Computed values

Q: What does PBEsol give for trigonal BaAg2Se2 [P-3m1, No. 164] (in the BaAg2S2 lattice)?
A: The computed minimum direct band gap is 0.643 eV.

Task: estimate the r2SCAN result for hexagonal titanium dioxide [P6_3/mmc, No. 194].
Answer: computed minimum direct band gap 3.935 eV
In experiments on TiO2 (anatase, I41/amd), the smallest direct gap is 3.98 eV (experiment quoted from earlier work).

Task: estimate the r2SCAN result for trigonal BaAg2S2 [P-3m1, No. 164] (under biaxial strain of -3% in the (10-10) plane).
Answer: computed minimum direct band gap 1.360 eV

Task: estimate the PBE result for monoclinic TaNbO5 [P2/m, No. 10].
Answer: computed minimum direct band gap 2.429 eV